vdW-DF-cx predicts that BaRuN3 (Cmcm) has an average volume per atom of 16 A^3/atom. HSE06 predicts that C3H9Br2IO (C2/c) has an average volume per atom of 16 A^3/atom. r²SCAN gives ScHfZr2N4 (P2/m) an average volume per atom of 12 A^3/atom. vdW-DF3-opt1 predicts that Tl2WBr6 (Fm-3m) (-3% biaxial strain in the (111) plane) has an average volume per atom of 28 A^3/atom. r²SCAN predicts that MoPd5Te (P4/mmm) has an average volume per atom of 17 A^3/atom. PBEsol gives Cu2GaAlO4 (P-3m1) an average volume per atom of 10 A^3/atom. r²SCAN predicts that HfMnAu6 (C2/m) has an average volume per atom of 18 A^3/atom. MACE-MPA-0 (machine-learned potential) predicts that TiCd3 (Pmmn) has an average volume per atom of 20 A^3/atom. HSE06 gives C4H7BrINSe2 (Cc) an average volume per atom of 17 A^3/atom. LDA predicts that CaK2Se2 (P-3m1) (+0.8% biaxial strain in the (10-10) plane) has an average volume per atom of 29 A^3/atom. LDA predicts that La4BiS7 (P-4m2) (at 1 GPa) has an average volume per atom of 22 A^3/atom. PET-MAD-S 1.6 (machine-learned potential) predicts that Pb2CdSnS4 (P4mm) has an average volume per atom of 25 A^3/atom. PET-OMat-S (machine-learned potential) gives Sc4Ir3 (R-3m) (-1% uniaxial strain along [11-20]) an average volume per atom of 19 A^3/atom. r²SCAN predicts that Zn2PbSe4 (I-42m) has an average volume per atom of 26 A^3/atom. r²SCAN+rVV10 gives orthorhombic molybdenum trioxide (+1.6% biaxial strain in the (100) plane) an average volume per atom of 12 A^3/atom. Experiment gives unstrained MoO3 (Pnma) a volume of 12.69 Å³/atom (diffraction). r²SCAN gives CrNb4 (I4/m) an average volume per atom of 17 A^3/atom. r²SCAN gives RhNi3Cu4 (I4/mmm) (at 15 GPa) an average volume per atom of 11 A^3/atom. vdW-DF3-opt2 predicts that bismuth selenobromide (BiSeBr) (P63mc) has an average volume per atom of 31 A^3/atom. PET-MAD-S 1.6+D3(BJ) (machine-learned potential) gives C4H10N2O4 (P212121) (at 4 GPa) an average volume per atom of 7 A^3/atom. In experiments on C4H10N2O4 (P212121) at ambient pressure, the volume is 8.11 Å³/atom (diffraction). rev-vdW-DF2 gives In2B4PSb5 (P3m1) (-0.75% biaxial strain in the (0001) plane) an average volume per atom of 22 A^3/atom. r²SCAN gives V5Al4 (I4/mmm) an average volume per atom of 14 A^3/atom. r²SCAN predicts that CsGeSb (P63mc) has an average volume per atom of 37 A^3/atom. LDA predicts that Cs2TaOBr5 (I4mm) has an average volume per atom of 30 A^3/atom. PBEsol predicts that LuScGa2O6 (P-3) has an average volume per atom of 11 A^3/atom.